Calculated properties

Q: What does r²SCAN give for B4 N5 Sb1 (I-4)?
A: The calculated smallest direct gap is 0.834 eV.

Q: What does r²SCAN give for Hg1 Mn2 S1 Te4 Zn2 (P1)?
A: The calculated band gap is 0.79 eV.

Q: What does HSE06 give for Ag1 Au2 Sn1 (Cmc21) (remark: doubtful)?
A: The density of states within about 0.2 eV of the Fermi level is 0.279 states/eV per atom.

Q: What does r²SCAN give for Ga2 N5 Sb3 (I-4m2)?
A: The volume is 15.2 Å³/atom.

Q: What does LDA give for Hf1 Ta1 (Pm-3m) (-2.25% biaxial strain in the (001) plane)?
A: The density of states within about 0.2 eV of the Fermi level is 1.735 states/eV per atom, the mean Fermi velocity is 4.521 10⁵ m/s and the mean in-plane stress, positive in tension is -1.873 GPa.

Q: What does rev-vdW-DF2 give for Cl1 O1 Sb1 (P4/nmm)?
A: The volume is 17.8 Å³/atom.
In the lab, Cl1 O1 Sb1 (P21/c) shows a volume of 22.66 Å³/atom (diffraction).

Q: What does vdW-DF3-opt2 give for Ge1 La6 Pb2 (Amm2) (remark: doubtful: it includes the strain energy of another functional's geometry)?
A: The formation energy is -0.55 eV/atom.

Task: estimate the LDA result for C7H7ClO4 (P-1) (at 1 GPa).
Answer: calculated band gap 2.50 eV

Task: estimate the PBEsol result for Al1 C3 Cr1 Nb2 (R3m).
Answer: volume 10.9 Å³/atom

Q: What does TM give for RhNiP (P4/nmm)?
A: The formation energy is -0.73 eV/atom.

Task: estimate the LDA result for Al1 Ni3 U2 (P63/mmc) (+1.6% uniaxial strain along [11-20]).
Answer: density of states within about 0.4 eV of the Fermi level 1.930 states/eV per atom, spin polarisation near the Fermi level 11.45 % and largest spin moment on one atom 0.559 μB

Task: estimate the r²SCAN result for Al5 Cr2 V2 (Immm) (remark: doubtful).
Answer: volume 14.9 Å³/atom